compound; space group; case; lab value; theory; remark; result
ordered ZnSi0.25Ge0.75O3; Cm; +3% biaxial strain parallel to (010); -; PET-OMAD-S (machine-learned potential); -; "strain energy 5.326 meV per atom; mean in-plane stress (negative in compression) 1.887 GPa"
HfAg3NaTe4; P-43m; -; -; MACE-MPA-0 (machine-learned potential); -; ΔE_f -0.51 eV per atom
Au2Mg2Ba; I4/mmm; -; -; SCAN; -; ΔE_f -0.81 eV per atom
ordered Sr2Cu3Al0.5Ga0.5; Fmm2; in the unit cell of Sr4Au6AlGa; -; HISS; -; calculated band-gap energy 0.00 eV
Bi2PbO6; P-31m; -; -; MACE-MPA-0 (machine-learned potential); -; ΔE_f -1.08 eV per atom
TaV2Si6; C222; +3% biaxial strain in the (001) plane, other dimensions held; -; r2SCAN meta-GGA; -; "average distance from each atom to its closest neighbor 2.511 Å; minimum distance from Ta to its nearest neighbors 2.612 Å; longest center-to-vertex distance in the Ta coordination polyhedron 2.790 Å"
LaCa3Se4; Cmmm; -; -; WC; doubtful: it includes the strain energy of another functional's geometry; ΔE_f -2.10 eV per atom
CZGeS (Cu2ZnGeS4); Fmm2; -; Cu2ZnGeS4 (orthorhombic, Pmn21): band gap = 2.2 eV; M08-HX; -; calculated band-gap energy 4.76 eV
ZrAg3Se4; Amm2; -; -; HSE06 hybrid DFT; -; calculated band-gap energy 0.00 eV
AlSc2BN4; Pm; -; -; r2SCAN meta-GGA; -; hole conductivity effective mass (directional harmonic mean) 0.660 m₀
BiAgTe; C2/c; -; -; DFT (PBEsol); -; ΔE_f -0.02 eV per atom
CuAu5In2; Pmm2; -2% biaxial strain in the (010) plane; -; r2SCAN meta-GGA; doubtful: the k-mesh, or the interpolation on it, may be too coarse; DOS near E_F (about ±0.2 eV) 0.310 states/eV per atom
bcc elemental antimony; -; under 1 GPa; -; HSEsol; -; "DOS near E_F (about ±0.2 eV) 0.509 states/eV per atom; average band velocity magnitude at E_F 17.09 10⁵ m/s"
Ru3W; Imm2; -4.5% strain along [001], no Poisson relaxation; -; r2SCAN meta-GGA; -; calculated band-gap energy 0.00 eV
ordered Ta0.5Nb0.5Rh3; P4/mmm; -4.5% biaxial strain parallel to (001); -; PET-OMAD-S (machine-learned potential); -; "strain energy 88.25 meV per atom; mean in-plane stress (negative in compression) -24.35 GPa"
Si2PN3; P21; in the unit cell of Ge2PN3; -; r2SCAN meta-GGA; -; "optical absorption threshold at 10 per micron 2.710 eV; R(589 nm) 25.43 %; n(589 nm) 3.035; imaginary refractive index (589 nm) 0.001; n(193 nm) 2.124; imaginary refractive index (193 nm) 1.480"
ordered Ga0.2Al0.8P0.4As0.6; I-4m2; -; -; DFT (PBEsol); -; "hole conductivity effective mass (directional harmonic mean) 0.249 m₀; G_VRH 42.80 GPa; Young's modulus E in the Hill approximation 108.4 GPa; single-crystal elastic constant C11 143.1 GPa; single-crystal elastic constant C12 31.04 GPa"
ordered PbMgS0.5Se1.5; P3m1; -; -; mTASK; -; calculated minimum direct band gap 2.979 eV
VAu2BaSe4; I222; AFM stacking of FM (110) layers; -; r2SCAN meta-GGA; -; "DOS near E_F (about ±0.4 eV) 0.255 states/eV per atom; largest on-site spin moment 1.203 μ_B"
ordered Ga0.75Al0.25N; P3m1; -1.6% strain applied along the [0001] axis; Ga0.75Al0.25N (alloy, P63mc): band gap = 3.95 eV (film, 106 nm, 300 K, spectroscopic ellipsometry); HSE06@PBE; -; calculated minimum direct band gap 3.720 eV
langasite-type SnGa5La3O14; -; -1% biaxial strain parallel to (0001); -; HSE06+BSE; -; index of refraction n at a wavelength of 589 nm accounting for electron-hole attraction 1.986
hafnium(IV) silicate (HfSiO4); Cmmm; +1.2% biaxial strain parallel to (010); unstrained HfSiO4 (amorphous): band gap = 6.0 eV; vdW-DF3-opt2; -; calculated band-gap energy 1.90 eV
Zn3HgSe4; Pmm2; -; -; HSEsol; -; calculated band-gap energy 1.44 eV
Na9PTe3; Pm-3m; -; -; DFT (PBEsol); doubtful; "orientationally averaged electronic relative permittivity ε_r,∞ 5.443; mean long-wavelength refractive index 2.333"